Simulation summary

formula & symmetry & case & functional & remark & volume [Å³/atom] & measured \\
\hline
3R-MoSe$_{2}$ & - & - & GFN1-xTB (tight binding) & doubtful: it relaxed to a cell whose proportions differ from the given one's by over 8% & 20 & - \\
ordered NaAgSe$_{0.25}$S$_{0.25}$Te$_{0.5}$ & I4mm & biaxially strained by +2.4% in the (001) plane & PET-OMat-S+D3(BJ) (machine-learned potential) & - & 23 & - \\
Fe & Im-3m & started as Fmmm & MACE-MPA-0 (machine-learned potential) & - & 12 & volume = 11.70 Å³/atom (8 K, diffraction) \\
cubic BAs & F$\bar{4}$3m & at a pressure of 3 GPa & GFN1-xTB (tight binding) & - & 13 & BAs (F-43m) at ambient pressure: volume = 13.63 Å³/atom (diffraction) \\
TiSiO$_{4}$ & C2 & under uniaxial strain of +4.5% in the [001] direction & revPBE & - & 19 & - \\
LaLuO$_{3}$ & C2/m & under uniaxial strain of +1.5% in the [010] direction & DFT (PBE) & - & 15 & - \\
PbTe & P6$_{3}$/mmc & biaxially strained by -1.5% in the (0001) plane & CHGNet 0.3.0 (machine-learned potential) & - & 35 & unstrained PbTe (Fm-3m): volume = 33.36 Å³/atom (120 K, diffraction) \\
Ru$_{2}$FeBi & Fm$\bar{3}$m & - & BLYP & - & 17 & - \\
YPb2Ge2 & P-3m1 & - & DFT (PBE) & - & 29 & - \\
MoTe2 & P21/m & -1% uniaxial strain along [010] & rev-vdW-DF2 & - & 26 & unstrained MoTe2 (P63/mmc): volume = 24.96 Å³/atom (diffraction) \\
Fe$_{2}$OSe & R$\bar{3}$m & - & DFT (PBEsol) & not the ground state & 12 & - \\
ε-Bi$_{2}$O$_{3}$ & Pccn & biaxially strained by +0.5% in the (100) plane & DFT (PBEsol) & - & 18 & unstrained Bi2O3 (Pccn): volume = 17.62 Å³/atom (293 K, diffraction) \\
BiSbS$_{3}$ & Cm & - & PBE+D3(BJ) & - & 24 & - \\
VTiO3 & Pm-3m & at 4 GPa & MACE-MPA-0 (machine-learned potential) & - & 11 & - \\
FeBiI & Pmn2$_{1}$ & - & SevenNet-l3i5 (machine-learned potential) & - & 24 & - \\
KSn$_{2}$AsF$_{2}$ & P$\bar{6}$m2 & at a pressure of 2 GPa & MACE-MPA-0 (machine-learned potential) & - & 23 & - \\
hcp V & P6$_{3}$/mmc & - & SevenNet-l3i5 (machine-learned potential) & - & 14 & V (Im-3m): volume = 13.73 Å³/atom (diffraction) \\
ordered Ga$_{0.5}$Al$_{0.5}$N & P$\bar{6}$m2 & - & PET-OMat-S (machine-learned potential) & - & 11 & - \\
MgAl & R-3m & - & DFT (PBE) & - & 20 & - \\
PdTe$_{2}$ & Pa$\bar{3}$ & at a pressure of 3 GPa & DFT (PBE) & - & 25 & PdTe2 (P-3m1) at ambient pressure: volume = 23.90 Å³/atom (113 K, diffraction) \\
L12 FePd$_{3}$ & - & biaxially strained by +0.8% in the (110) plane & MEAM (force field) & - & 14 & - \\
hexagonal close-packed Mg & - & - & DFT (PBE) & - & 23 & volume = 23.24 Å³/atom (diffraction) \\
trigonal ordered ReS0.5SeTe0.5 & P3m1 & - & DFT-LDA & - & 19 & - \\
PtSSe & P3m1 & P3m1 ordering, 20% unlike pairs & rev-vdW-DF2 & doubtful: it relaxed to a cell whose proportions differ from the given one's by over 8% & 20 & - \\